Simulation summary

According to PBEsol, Ti₅NbC₃N₃ [Cm] (-2.4% uniaxial deformation along [100]) has a calculated band gap Eg of 0.00 eV.
According to PBEsol, a sheet of MoSe2 has a cell length a of 3.267 Å, a mean NN distance of 2.515 Å, an out-of-plane distance between the outermost atoms of 3.329 Å, a min. Se–1NN distance of 2.515 Å and a largest Se–ligand distance in the first coordination shell of 2.515 Å.
According to SevenNet-l3i5 (machine-learned potential), a 2D sheet of niobium diselenide (remark: without LO-TO splitting) has an ω_max(Γ) of 254 1/cm.
At the revPBE level, ordered W₀.₈Mo₀.₂N [Cm] (4 GPa) shows a density of states N(E) averaged over approximately EF ± 0.2 eV of 0.536 states/eV per atom.
In experiments on Co (Fm-3m) at ambient pressure, the volume is 11.17 Å³/atom (diffraction). At the PBEsol level, Co [Fm-3m] (at 20 GPa) shows a cell volume per atom of 9.8 A^3/atom.
At the GW (G0W0 from PBE) level, ordered Hf₀.₇₅Zr₀.₂₅O₂ [P-4m2] shows a calculated lowest direct bandgap of 6.063 eV.
According to r2SCAN, Pt2NiCuAl12 [P3m1] (at 20 GPa) has a cell length a of 4.138 Å, a unit cell dimension c of 14.51 Å, a mass density of 6.452 g cm⁻³, a mean NN distance of 2.386 Å and a Ni-site bond length averaged over the 8 nearest neighbours of 2.453 Å.
According to PBE, scandium aluminate [R3c] has a Debye characteristic temperature from elastic data of 764.6 K.
According to vdW-DF-cx, Cd2TeSe [Cm] (+1.5% uniaxial strain along [010]) has a conduction-band effective mass of 0.06 mₑ.
At the CHGNet 0.3.0 (machine-learned potential) level, Ti5CN4 [Immm] (-2.4% uniaxial strain along [001], other dimensions held) shows an E(ε) − E(0) of 6.628 meV atom⁻¹ and a uniaxial stress (+ tensile, − compressive) of -9.342 GPa.
At the PBE level, Ga₃P₂As [P3m1] shows an enthalpy of formation of -0.40 eV per atom.
According to r2SCAN, Pb₃HfSn₂O₉ [Cmmm] (6 GPa) has a cell volume per atom of 13.3 A^3/atom.
According to PBE+D3(BJ), Cd₂Hg₂Cl₃I₅ [Pmm2] (+1% (001) biaxial strain) has a hole conductivity effective mass (directional harmonic mean) of 0.816 mₑ, an E(ε) − E(0) of 0.339 meV atom⁻¹ and an avg. in-plane stress (+ = tension) of 0.151 GPa.
At the PBE level, Ga₄Al₂P₅As [Cm] (-1% (001) biaxial strain) shows a hole conductivity effective mass (directional harmonic mean) of 0.306 mₑ.
At the PBE level, Cu3Au-type Pt₃Zn shows a density of states N(E) averaged over approximately EF ± 0.2 eV of 0.976 states/eV per atom.
According to PBE, ZrMoTi₂Si₄ [Pmmm] has an enthalpy of formation of -0.42 eV per atom.
In experiments on Cu2MnSnSe4 (tetragonal, I-42m), the density is 5.42 g/cm³ (experimental density). At the PBE level, Cu2MnSnSe4 [Fmm2] shows a cell length a of 8.206 Å, a unit cell dimension b of 8.211 Å, a unit cell dimension c of 11.51 Å, a mass density of 5.279 g cm⁻³ and a mean NN distance of 2.474 Å.
At the vdW-DF2 level, WNbS2Se2 [P3m1] (remark: doubtful: it includes the strain energy of another functional's geometry) shows an enthalpy of formation of -0.71 eV per atom.
At the r2SCAN+D3(BJ) level, Ge11Sn3 [Cm] (remark: doubtful: it includes the strain energy of another functional's geometry) shows an enthalpy of formation of 0.04 eV per atom.
At the PBE level, wurtzite AlN [P63mc] (+1.5% biaxial strain in the (0001) plane) shows an E(ε) − E(0) of 6.177 meV atom⁻¹ and an avg. in-plane stress (+ = tension) of 6.338 GPa.
In the lab, KBr (Fm-3m) shows a shear modulus of 7.83 GPa (rock salt, 298 K, Hill average of single-crystal constants, ultrasonic pulse), a Young's modulus of 27.4 GPa, a C11 of 34.5 GPa (NaCl type, single crystal, 298 K), a C12 of 5.8 GPa (NaCl type, single crystal, 298 K, adiabatic) and a C44 of 5.15 GPa (rocksalt). At the r2SCAN level, NaCl-type potassium bromide shows a Voigt–Reuss–Hill shear modulus of 8.72 GPa, a VRH-averaged elastic modulus E of 22.17 GPa, an elastic stiffness coefficient c11 of 39.20 GPa, an elastic stiffness coefficient c12 of 4.60 GPa and an elastic stiffness coefficient c44 of 5.30 GPa.
According to LDA, HfTiN [Pmn2₁] has a Fermi-level density of states of 0.477 states/eV per atom.
According to r2SCAN, Al3NAs2 [Imm2] has a cell volume per atom of 17.8 A^3/atom.
At the MACE-MPA-0 (machine-learned potential) level, Th₂AlAu₃ [P-6m2] shows a bulk modulus K of 101 GPa.
At the rev-vdW-DF2 level, CrAlO2Cl2 [Pmm2] (-1.5% uniaxial strain along [010]) shows a cell length a of 3.171 Å, a unit cell dimension b of 3.714 Å, a unit cell dimension c of 7.774 Å, a mass density of 3.299 g cm⁻³, a mean NN distance of 2.047 Å and a min. Cl–1NN distance of 2.314 Å.
At the r2SCAN level, cubic perovskite BaMoO₃ [Pm-3m] (remark: without LO-TO splitting) shows an ω_max(Γ) of 536 1/cm.
At the PBEsol level, CaY2CrO6 [R-3] (at 12 GPa) shows a cell volume per atom of 11.4 A^3/atom.
At the r2SCAN level, Y₅Pb₃ [P6₃/mcm] (+2% (10-10) biaxial strain) shows a density of states N(E) averaged over approximately EF ± 0.4 eV of 0.581 states/eV per atom, an E(ε) − E(0) of 8.886 meV atom⁻¹ and an avg. in-plane stress (+ = tension) of 2.379 GPa.
According to rev-vdW-DF2, Ga₂NP [P-6m2] (remark: doubtful) has a density of states N(E) averaged over approximately EF ± 0.2 eV of 0.074 states/eV per atom.
At the PBEsol level, ordered W₀.₇₅Mo₀.₂₅O₃ [Pmm2] (-0.75% (100) biaxial strain) shows a largest O–ligand distance in the first coordination shell of 1.899 Å and a strain perpendicular to the (100) plane of 0.643 %.
In the lab, RuO2 (P42/mnm) at ambient pressure shows a volume of 10.46 Å³/atom (diffraction). At the PET-OMat-S (machine-learned potential) level, ruthenium(IV) oxide [P4₂/mnm] (6 GPa) shows a cell volume per atom of 10.4 A^3/atom.
Measurements on unstrained Ni0.5Pt0.5 (alloy, Fm-3m) find a saturation moment per atom of 0.22 μB (average moment per atom). According to PBEsol, NiPt [R-3m] (+1.2% uniaxial deformation along [0001]) has a magnetic moment of 0.51 μB/atom.